Computed values

r2SCAN predicts that CsRbAg2PdTe3 (P21/m) has a rigidity modulus of 9 GPa and a Young's modulus of 25 GPa. HSE06 predicts that monoclinic La₂TiO₅ (No. 14) has a cell volume per atom of 15.6 Å^3/atom. Measurements on La2TiO5 (Pnma) find a volume of 15.32 Å³/atom (diffraction). r2SCAN predicts that rhombohedral Ca₂Ir₃Ga (No. 166) has a rigidity modulus of 56 GPa and a Young's modulus of 149 GPa. the study of adsorption in HSE06 (starting from r2SCAN's structures) gives an orthorhombic MoHgB(001) slab (No. 74) an O adsorption energy (HSE06) of 1.55 eV. r2SCAN predicts that orthorhombic RhPtGa (No. 62) has a magnetization M of 0.00 Bohr magnetons per atom. r2SCAN gives tetragonal MgHgSi₂N₄ (No. 82) a crystallographic density D_x of 6.16 g/cm³, an energy relative to competing phases of 224 meV atom⁻¹ and a cohesive energy of the solid of 4.67 eV atom⁻¹. r2SCAN+rVV10 gives orthorhombic Li₃Ni₂ZnAs₃ (No. 38) a magnetization M of 0.00 Bohr magnetons per atom. r2SCAN predicts that rhombohedral NaInS₂ (No. 166) has a rigidity modulus of 33 GPa and a Young's modulus of 82 GPa. a learned potential, on slabs that it relaxed and DFT didn't predicts that tetragonal Li₄MoFe₈ (No. 87) has a Wulff-averaged surface energy from slabs optimized by a machine learning interatomic potential without DFT relaxation of 1.37 J/m^2, a relative area of the predominant {hkl} family on the equilibrium crystal shape (ECS), from MLIP-optimized slabs without DFT reoptimization of 61 %, an equilibrium morphology flatness from MLFF-optimised slabs without DFT re-optimisation of 1, a Wulff shape elongation (MLIP-relaxed slabs, no DFT relaxation) of 1.44 and a sphericity of the equilibrium crystal shape from slabs relaxed with a machine-learning potential rather than DFT of 0.89. r2SCAN+rVV10 gives hexagonal CsSc₃O₅ (No. 187) a crystallographic density D_x of 4.61 g/cm³, an energy relative to competing phases of 133 meV atom⁻¹ and a cohesive energy of the solid of 6.45 eV atom⁻¹. r2SCAN predicts that tetragonal Au₇Zn (No. 139) has a B_0 of 150 GPa. r2SCAN predicts that Ca9CdO10 (Cmmm) (gap: HSE06, wavelength: 589, thickness: 500) has a calculated Kane energy at the minimum direct band gap of 1.15 eV.